Task: estimate the r²SCAN+rVV10 result for GdKBr4 (space group P2/m).
Answer: volume 36 Å^3/atom

Q: What does r²SCAN+D4 give for AlCuTe2 (space group P-42m)?
A: The volume is 26 Å^3/atom.

In experiments on RuZrSi (P-62m), the volume is 15.78 Å³/atom (diffraction).
Q: What does DFT (PBEsol) give for RuZrSi (space group Pnma)?
A: The volume is 16 Å^3/atom.

Task: estimate the vdW-DF3-opt2 result for Ba2RhI2 (space group R-3m).
Answer: volume 39 Å^3/atom

Q: What does r2SCAN meta-GGA give for TiIn4Ge3O14 (space group P2_1/m)?
A: The volume is 11 Å^3/atom.

Task: estimate the r2SCAN meta-GGA result for Rb2CF6 (space group P-42_1m).
Answer: volume 17 Å^3/atom

Task: estimate the DFT (PBE) result for Nb2Y3Si3 (space group P6_3/mcm).
Answer: volume 20 Å^3/atom

Task: estimate the r2SCAN meta-GGA result for Cu12La5Ba2 (space group R-3m).
Answer: volume 24 Å^3/atom

Q: What does r2SCAN meta-GGA give for RhTe4 (space group P2_1/c)?
A: The volume is 29 Å^3/atom.

Task: estimate the r²SCAN+rVV10 result for SnIn3Br5 (space group P-1).
Answer: volume 32 Å^3/atom

Task: estimate the r2SCAN meta-GGA result for NiEuP (space group P-6m2).
Answer: volume 18 Å^3/atom

Q: What does r2SCAN meta-GGA give for In2RhYb (space group Cmcm)?
A: The volume is 22 Å^3/atom.

Task: estimate the r2SCAN meta-GGA result for In2Pd8Po (space group P4/mmm).
Answer: volume 17 Å^3/atom

Q: What does r²SCAN+rVV10 give for double perovskite NbInBa2O6?
A: The volume is 14 Å^3/atom.

Q: What does r2SCAN meta-GGA give for MgSrH4 (space group Cmc2_1)?
A: The volume is 12 Å^3/atom.

Q: What does r²SCAN+rVV10 give for MgCa2O2Br2 (space group P2_1/m)?
A: The volume is 23 Å^3/atom.

Q: What does r²SCAN+rVV10 give for NiLaSb2 (space group P4/nmm)?
A: The volume is 24 Å^3/atom.

Task: estimate the r²SCAN+rVV10 result for V2BaO6 (space group P-31m).
Answer: volume 13 Å^3/atom

Q: What does r2SCAN meta-GGA give for Ir4Lu3La (space group P4/mmm)?
A: The volume is 20 Å^3/atom.

Task: estimate the r²SCAN+rVV10 result for SbOBr (space group P4/nmm).
Answer: volume 20 Å^3/atom

Measurements on NiScB4 (Pbam) find a volume of 8.84 Å³/atom (diffraction).
Task: estimate the DFT (PBE) result for NiScB4 (space group Cmmm).
Answer: volume 9 Å^3/atom

Task: estimate the r2SCAN meta-GGA result for BeRh3La (space group Pm-3m).
Answer: volume 16 Å^3/atom

Task: estimate the r²SCAN+rVV10 result for GdSBr (space group Pmmn).
Answer: volume 30 Å^3/atom

Q: What does r2SCAN meta-GGA give for Ag3NbS4 (space group Pmn21)?
A: The volume is 23 Å^3/atom.